Mg3Zr2 in R-3m, rhombohedral, Cd substitutional on Mg (next to 9 Mg and 3 Zr), Cd doping level: 3.7%; r²SCAN; cell parameter a 3.225 Å; cell length c 38.76 Å; avg. dopant–NN distance (12 neighbors) 3.198 Å; change in average atomic volume -0.296 %
Pt3S5Se5Ti2 in P1, triclinic, Sc substitutional on Ti (next to 3 S and 3 Se), substitution level 1/4; r2SCAN+D3(BJ); cell parameter a 3.604 Å; cell parameter along the b axis 8.277 Å; cell length c 10.96 Å; avg. dopant–NN distance (6 neighbors) 2.599 Å; change in average atomic volume -1.075 %
thortveitite (Sc2Si2O7) in C2/m, Se substituting for Sc, 1 in 8; PBEsol; cell parameter a 6.559 Å; cell parameter along the b axis 8.499 Å; cell length c 4.673 Å; avg. dopant–NN distance (6 neighbors) 2.273 Å; change in average atomic volume 0.609 %
Ta2Se in P4/nmm; r2SCAN+D3(BJ); cell parameter a 3.363 Å; cell length c 9.914 Å; vs experiment: a = 3.375, c = 9.832 Å (diffraction)
ordered Mg0.5Zn0.5O in Pmmn, orthorhombic; PBEsol; cell parameter a 3.008 Å; cell parameter along the b axis 4.241 Å; cell length c 5.987 Å; density 5.292 g/cc; mean NN distance 2.105 Å; shortest interatomic distance 2.099 Å
ordered InGa0.5Al0.5S3 in C2/c, monoclinic; r²SCAN; cell parameter a 11.55 Å; cell parameter along the b axis 15.71 Å; cell length c 5.908 Å
InGa2Se3 in C2/m; HSE06+D3; cell parameter a 17.15 Å; cell parameter along the b axis 3.833 Å; cell length c 10.16 Å; density 5.080 g/cc; mean NN distance 2.484 Å; ∠(a, c) of the conventional cell 105.9 °
CaCrF5 in C2/m, monoclinic, Fe substitutional on Cr (site 1 of 2), substitution level 1/4; r²SCAN; cell parameter a 7.565 Å; cell parameter along the b axis 8.164 Å; cell length c 7.567 Å; avg. dopant–NN distance (6 neighbors) 1.926 Å; change in average atomic volume 0.464 %